[PBEsol] BaSrHgSi (space group F-43m): bulk elastic modulus = 36 GPa
[MACE-MPA-0 (machine-learned potential)] monoclinic AgCu (space group P21/m) (remark: doubtful): bulk elastic modulus = 103 GPa
[PET-OMat-S (machine-learned potential)] monoclinic Mn2NiPdPt2Ru2 (space group C2/m), in the Fe2Pt2PdMn2Ni lattice: bulk elastic modulus = 222 GPa
[r2SCAN] cubic Mo15Ta (space group Pm-3m): bulk elastic modulus = 270 GPa
[HSE06] tetragonal BiIn2Te (space group P4/mmm): bulk elastic modulus = 48 GPa
[GFN1-xTB (tight binding)] trigonal AsGa2In4P5 (space group P3m1): bulk elastic modulus = 67 GPa
[PET-OMat-S (machine-learned potential)] orthorhombic Se3Sn2Zn (space group Immm): bulk elastic modulus = 51 GPa
[PET-OMat-S (machine-learned potential)] orthorhombic CoRu5W2 (space group Amm2): bulk elastic modulus = 285 GPa
[SevenNet-l3i5 (machine-learned potential)] tetragonal BiNi6Sc (space group P4/mmm): bulk elastic modulus = 147 GPa
[PBEsol] orthorhombic IrV11 (space group Immm): bulk elastic modulus = 217 GPa
[PET-OMat-S (machine-learned potential)] rhombohedral Cd4S2Se3Sn (space group R-3m): bulk elastic modulus = 60 GPa
[MACE-MPA-0 (machine-learned potential)] rhombohedral Sb2SrV (space group R-3m) (remark: doubtful: it relaxed to a cell whose proportions differ from the given one's by over 8%): bulk elastic modulus = 51 GPa
[PBEsol] monoclinic As8Ga3In5 (space group C2/m): bulk elastic modulus = 75 GPa
[PET-OMat-S (machine-learned potential)] monoclinic Cu21Ir2Rh (space group P2/m): bulk elastic modulus = 160 GPa
[rVV10] trigonal Br6Ca6O2S (space group P-31m): bulk elastic modulus = 29 GPa
[SevenNet-0 (machine-learned potential)] monoclinic LiO6OsY2 (space group P21/c): bulk elastic modulus = 104 GPa
[r2SCAN] ZrIn3 (space group I4/mmm): bulk elastic modulus = 85 GPa
[PET-OMat-S (machine-learned potential)] monoclinic P3Ta2 (space group C2/m): bulk elastic modulus = 116 GPa
[SevenNet-0 (machine-learned potential)] monoclinic Ag3Cu4Ru (space group P2/m): bulk elastic modulus = 121 GPa
[HSE06] CuGa2Te4 (space group P-42m): bulk elastic modulus = 35 GPa
[PET-OMAD-S (machine-learned potential)] ZrNbSi2Sb2 (space group P4mm): bulk elastic modulus = 122 GPa
[MACE-MPA-0 (machine-learned potential)] tetragonal As4BGa2In (space group P-4m2): bulk elastic modulus = 66 GPa
[HSE06] cubic PdTa3 (space group Pm-3n): bulk elastic modulus = 222 GPa
[r2SCAN] cubic AlCl6Cs2Tl (space group Fm-3m), in the Cs2TlRhCl6 lattice: bulk elastic modulus = 26 GPa
[PET-OMat-S (machine-learned potential)] tetragonal B2Co2LaN3Y2 (space group I4/mmm): bulk elastic modulus = 165 GPa
[PBEsol] hexagonal PuSb (space group P63/mmc): bulk elastic modulus = 58 GPa; vs experiment: PuSb (Fm-3m): bulk modulus 68 GPa
[PBEsol] YAu (space group Cmcm): bulk elastic modulus = 92 GPa
[PET-OMAD-S (machine-learned potential)] Ga7PAs2Sb4 (space group R3m): bulk elastic modulus = 55 GPa
[PET-OMAD-S (machine-learned potential)] V3Cu (space group Pm-3m): bulk elastic modulus = 183 GPa
[PET-OMat-S (machine-learned potential)] monoclinic AgIn3Pt (space group P2/m): bulk elastic modulus = 68 GPa
[Stillinger-Weber (force field)] tetragonal Cd4HgS5 (space group I-4): bulk elastic modulus = 62 GPa
[PET-OMat-S (machine-learned potential)] rhombohedral Al5As3In3Sb5 (space group R3m): bulk elastic modulus = 48 GPa